YNi3Ga2 (P6/mmm): theory against experiment

Volume. Calculations give 14.67 Å³/atom with r²SCAN and 15.04 Å³/atom with PBE. Experiment gives 14.99 Å³/atom (diffraction).

Lattice constant c. Calculations give 3.884 Å with r²SCAN and 3.934 Å with PBE. Experiment gives 4.115 Å (diffraction).

Lattice constant a. Calculations give 8.859 Å with r²SCAN and 8.912 Å with PBE. Experiment gives 8.7 Å (diffraction).